PBEsol+DMFT run on Ti2VAu in P42/mmc, no. 131 finished: largest lasting moment of a d shell in the paramagnet = 0.542 μB, largest instantaneous moment of a d shell = 2.062 μB, mass enhancement of the quasiparticles = 1.426
PBEsol+SOC run on Y2Co5P2 in P4/mmm, no. 123 finished: magnetic moment = 0.1 μB/atom
PET-OMat-S (machine-learned potential) run on Ca2CoZn2 in Immm, no. 71 (remark: without LO-TO splitting) finished: highest zone-center phonon = 239 cm-1
MACE-MPA-0 (machine-learned potential) run on Sr2CaLaNi8 in R3m finished: volume = 17 Å³/atom
PBEsol run on BePb3S4 in R-3m finished: formation energy = -0.4 eV/atom
r2SCAN run on SmRhP in I41md, no. 109 finished: volume = 20 Å³/atom
rev-vdW-DF2 run on AlB2N3 in Cm, no. 8 finished: volume = 9 Å³/atom
PBEsol run on Hf2MnAu9 in P4/mmm, no. 123 finished: lowest optical phonon at the zone centre (negative if imaginary) = 19.03 cm⁻¹
r2SCAN run on InB6N4As3 in Imm2, -1.6% biaxial strain in the (010) plane finished: volume = 10 Å³/atom
r2SCAN run on Tl2RuCl2Br4 in C2/m, no. 12 finished: volume = 29 Å³/atom
r2SCAN+D3(BJ) run on HfZrSnSe6 in R-3, no. 148 finished: formation energy = -1.2 eV/atom
PBEsol run on GdNbO4 in C2/c, +2% biaxial strain in the (001) plane finished: lattice constant a = 7.194 Å, lattice constant b = 11.25 Å, lattice constant c = 5.109 Å, density = 6.849 g/cm³, mean distance to the nearest neighbour = 1.955 Å, shortest distance from O to its first shell of neighbours = 1.857 Å [observed: GdNbO4 (C2/c): b = 11.09 Å (diffraction, on the paper's own axes)]
r2SCAN run on GdF3 in P63/mmc, no. 194 finished: magnetic moment = 1.8 μB/atom [observed: GdF3 (Pnma): saturation moment per atom = 1.75 μB (powder, 2 K, VSM magnetometry)]
SCAN+rVV10 run on TiTe3 in P4/mmm, no. 123, (110)-plane biaxial strain: +2% finished: magnetic moment = 0.5 μB/atom
PBEsol run on Hf2Ga3 in Cmcm, -0.75% uniaxial strain along [010] (remark: doubtful) finished: energy relative to the unstrained cell = 0.617 meV/atom
HSE06 run on LiNaAl2Se4 in I-42m, no. 121 finished: calculated band gap = 2.9 eV
MVS run on GdVO4 in I41/amd, no. 141, -2.4% axial strain along [001] at fixed cross-section finished: magnetic moment = 1.2 μB/atom
MACE-MPA-0 (machine-learned potential) run on LuMn2Sn2 in I4/mmm, no. 139, (100)-plane biaxial strain: -4.5% (remark: not the ground state) finished: volume = 20 Å³/atom
TASK run on Ta5W3 in P4/mmm, no. 123, -0.8% [001] uniaxial strain finished: density of states within about 0.2 eV of the Fermi level = 0.835 states/eV per atom
MS0 run on Sr3Al2O6 in I4/mmm, +2.4% biaxial strain in the (100) plane finished: electron effective mass = 0.57 m_e
r2SCAN run on CuS2F in C2221 (remark: doubtful: it includes the strain energy of another functional's geometry) finished: formation energy = -0.7 eV/atom
r2SCAN run on CoNiCu3Al5 in Cm, no. 8 finished: volume = 13 Å³/atom
SevenNet-0+D3(BJ) (machine-learned potential) run on NaLiZnS2 in P3m1, no. 156 finished: volume = 18 Å³/atom
PET-OMat-S (machine-learned potential) run on LiMgLa2Co2Si4 in C222, no. 21 finished: volume = 18 Å³/atom
PET-OMAD-S (machine-learned potential) run on B2 RuGa in Pm-3m, no. 221, (001)-plane biaxial strain: +1.5% (remark: without LO-TO splitting) finished: highest zone-center phonon = 216 cm-1
AM05 run on LaFe2Sn in P63/mmc, no. 194 finished: calculated band gap = 0.0 eV
PBEsol run on TiWN2 in P3m1, no. 156 finished: density of states within about 0.2 eV of the Fermi level = 0.607 states/eV per atom
PBEsol run on VO2 in Cmcm, no. 63, (001)-plane biaxial strain: +0.75% finished: calculated band gap = 0.0 eV [observed: unstrained VO2 (monoclinic): band gap = 0.6 eV (semiconducting phase, approximate value)]
PBEsol run on SrPb2Te3 in Immm, no. 71, at the lattice parameters of SrSn2Te3 finished: mean distance to the nearest neighbour = 3.195 Å, mean distance from the Pb site to its 6 nearest neighbours = 3.199 Å
MACE-MPA-0 (machine-learned potential) run on MnIr2In4 in R-3m, no. 166 (remark: not the ground state; without LO-TO splitting) finished: highest zone-center phonon = 168 cm-1
SOGGA run on IrCo8 in I4/mmm, no. 139 finished: volume = 11 Å³/atom
r2SCAN run on SrLa2SnO6 in R3, R3 order with 62% unlike pairs (remark: doubtful: a label or description may not fit the structure that was computed) finished: volume = 16 Å³/atom